Simulation summary

MnMg2SbO6 (space group P21/m, no. 11)
functional: r2SCAN+U
max. atomic-sphere spin moment m_s: 3.36 μB
ΔE (lowest non-altermagnetic order minus lowest altermagnetic order): -9.4 meV per magnetic atom

Y2Fe3Si5 (space group Ibam)
functional: r²SCAN
max. atomic-sphere spin moment m_s: 2.14 μB
ΔE (lowest non-altermagnetic order minus lowest altermagnetic order): -103 meV per magnetic atom

Ba4TiRu3O12 (space group R-3m)
functional: r²SCAN
max. atomic-sphere spin moment m_s: 1.08 μB

InCo4O8 (space group C2/m, no. 12)
functional: r2SCAN+U
max. atomic-sphere spin moment m_s: 0.88 μB

MnY6Ge2S14 (space group P3, no. 143)
functional: r²SCAN
max. atomic-sphere spin moment m_s: 4.24 μB

Co2TeO3 (space group C2/c)
functional: r2SCAN+U
max. atomic-sphere spin moment m_s: 2.44 μB
ΔE (lowest non-altermagnetic order minus lowest altermagnetic order): -4.2 meV per magnetic atom

CaCuSe2O6 (space group C2/c, no. 15)
functional: r2SCAN+U
max. atomic-sphere spin moment m_s: 0.68 μB
ΔE (lowest non-altermagnetic order minus lowest altermagnetic order): -3.8 meV per magnetic atom

NbYbSr2O6 (space group P21/c, no. 14)
functional: r²SCAN
max. atomic-sphere spin moment m_s: 0.94 μB
ΔE (lowest non-altermagnetic order minus lowest altermagnetic order): -0.7 meV per magnetic atom

SnMnCr2N (space group P4/mmm, no. 123)
functional: r²SCAN
max. atomic-sphere spin moment m_s: 3.35 μB

Ga2U (space group P6/mmm, no. 191)
functional: r²SCAN
max. atomic-sphere spin moment m_s: 2.56 μB
measured: ordered moment = 3 μB (for U, neutron diffraction)

Rh4MnSr2Sb3 (space group P-4m2, no. 115)
functional: r²SCAN
max. atomic-sphere spin moment m_s: 3.96 μB

CrTiB3 (space group Cmcm, no. 63)
functional: r²SCAN
max. atomic-sphere spin moment m_s: 1.38 μB

VNaK2Cl6 (space group Fm-3m, no. 225)
functional: r2SCAN+U+rVV10
max. atomic-sphere spin moment m_s: 1.74 μB

Ag2MnCr2Se6 (space group C2/m)
functional: r²SCAN
max. atomic-sphere spin moment m_s: 3.43 μB

Cr3Na3SiSe8 (space group R-3m, no. 166)
functional: r²SCAN
max. atomic-sphere spin moment m_s: 2.90 μB

MnCrScC2 (space group C2/m, no. 12)
functional: r²SCAN
max. atomic-sphere spin moment m_s: 1.40 μB

NbMnSr2O6 (space group I4/m, no. 87)
functional: r2SCAN+U
max. atomic-sphere spin moment m_s: 3.30 μB

Cu2Ag2F5 (space group Imma, no. 74)
functional: r2SCAN+U
max. atomic-sphere spin moment m_s: 0.80 μB
splitting between spin-up and spin-down bands averaged over the top 1 eV of filled states: 0.003 eV
avg. spin splitting (CBM to CBM + 1 eV): 0.006 eV
ΔE (lowest non-altermagnetic order minus lowest altermagnetic order): -0.1 meV per magnetic atom

SrMgCo2F8 (space group P2/m)
functional: r2SCAN+U
max. atomic-sphere spin moment m_s: 2.63 μB

RuAgLi2Cl8 (space group P2/m, no. 10)
functional: r²SCAN
max. atomic-sphere spin moment m_s: 1.36 μB

Zn2La3 (space group P4/mmm, no. 123)
functional: r²SCAN
max. atomic-sphere spin moment m_s: 0.22 μB

La2CoNi3Ge4 (space group P-4m2)
functional: r²SCAN
max. atomic-sphere spin moment m_s: 1.50 μB

Ga6Co3Fe3Zr (space group P-1, no. 2)
functional: r²SCAN
max. atomic-sphere spin moment m_s: 2.64 μB

GdZnAsO (space group P4/nmm)
functional: r²SCAN
max. atomic-sphere spin moment m_s: 6.85 μB